DFT results

With HSE06, we obtain for BaYSi4N7 (space group No. 186) a volume of 12.0 Å³ per atom. As measured, it has a volume of 11.84 Å³/atom (diffraction).
With r2SCAN, we obtain for U2NiGe2 (space group C2/m) a volume of 18.7 Å³ per atom.
With r2SCAN+U, we obtain for SnV3O9 (space group Cc) a volume of 16.2 Å³ per atom.
With HSE06+D3, we obtain for PbGe2I6 (space group P-31m) a volume of 36.2 Å³ per atom.
With r2SCAN, we obtain for Sc3InS6 (space group R3) a volume of 21.5 Å³ per atom.
Calculations on Hf5Si3N (space group No. 193) with r2SCAN yield a volume of 16.2 Å³ per atom.
Calculations on intermetallic Mg5FeRh6 (space group No. 123) with r2SCAN yield a volume of 14.5 Å³ per atom.
Calculations on intermetallic Ca2Pd6Be (space group No. 225) with r2SCAN yield a volume of 16.4 Å³ per atom.
With r2SCAN+rVV10, we obtain for LiSnF3 (space group R3m) a volume of 12.9 Å³ per atom.
Calculations on intermetallic ZrGa3 (space group No. 139) with r2SCAN yield a volume of 17.2 Å³ per atom. As measured, ZrGa3 (I4/mmm) has a volume of 17.21 Å³/atom (diffraction).
Calculations on ordered Hg0.75Zn0.25Te (space group No. 121) with r2SCAN+rVV10 yield a volume of 32.9 Å³ per atom.
With r2SCAN+U, we obtain for FeAl2O4 (space group I41/amd) a volume of 9.7 Å³ per atom. Measurements on FeAl2O4 (Fd-3m) find a volume of 9.69 Å³/atom (diffraction).
With r2SCAN, we obtain for cadmium iridium fluoride (CdIrF6) (space group No. 148) a volume of 14.0 Å³ per atom.
With PBEsol, we obtain for yttrium molybdenum carbide (YMoC2) (space group No. 62) a volume of 12.7 Å³ per atom.
With rev-vdW-DF2, we obtain for KLiTe (space group P4/nmm) a volume of 29.5 Å³ per atom. Measurements on KLiTe (P4/nmm) find a volume of 30.12 Å³/atom (diffraction).
With r2SCAN, we obtain for zirconium tin oxide (ZrSnO4) (space group No. 65) a volume of 12.5 Å³ per atom.
With r2SCAN, we obtain for intermetallic LiPd4Bi (space group No. 12) a volume of 16.2 Å³ per atom.
With HSE06, we obtain for potassium calcium bismuth chloride (KCaBiCl6) (space group No. 4) a volume of 31.7 Å³ per atom.
With r2SCAN, we obtain for RaAs8 (space group P-1) a volume of 27.7 Å³ per atom.
Calculations on intermetallic Fe7Pd6 (space group No. 55) with r2SCAN yield a volume of 13.5 Å³ per atom.
Calculations on intermetallic Zr2Be2Zn (space group No. 65) with r2SCAN yield a volume of 15.5 Å³ per atom.
With r2SCAN, we obtain for magnesium hafnium nitride (MgHf3N4) (space group No. 221) a volume of 11.3 Å³ per atom.
With r2SCAN, we obtain for cadmium cobaltite spinel a volume of 10.4 Å³ per atom.
With r2SCAN+U, we obtain for ZnNiMnO4 (space group Imma) a volume of 10.2 Å³ per atom.
With HSEsol, we obtain for mercury indium telluride (HgIn4Te3) (space group No. 215) a volume of 36.9 Å³ per atom.
Calculations on lanthanum gallium telluride (La3GaTe2) (space group No. 70) with HSE06 yield a volume of 33.3 Å³ per atom.
Calculations on tetragonal sodium metatantalate with r2SCAN yield a volume of 11.9 Å³ per atom. In experiments on NaTaO3 (Pnma), the volume is 12.54 Å³/atom (diffraction).
Calculations on tungsten nitride (W5N6) (space group No. 193) with HSE06 yield a volume of 10.4 Å³ per atom.
With r2SCAN, we obtain for silver titanium selenide (Ag3TiSe4) (space group No. 215) a volume of 30.0 Å³ per atom.
Calculations on BaPd2SbAs (space group No. 139) with r2SCAN yield a volume of 23.1 Å³ per atom.
Calculations on silver cadmium tin selenide (Ag4Cd3Sn2Se9) (space group No. 1) (NSP calculation) with r2SCAN+rVV10 yield a volume of 27.7 Å³ per atom.
With r2SCAN, we obtain for intermetallic WAl4 (space group No. 8) a volume of 15.8 Å³ per atom.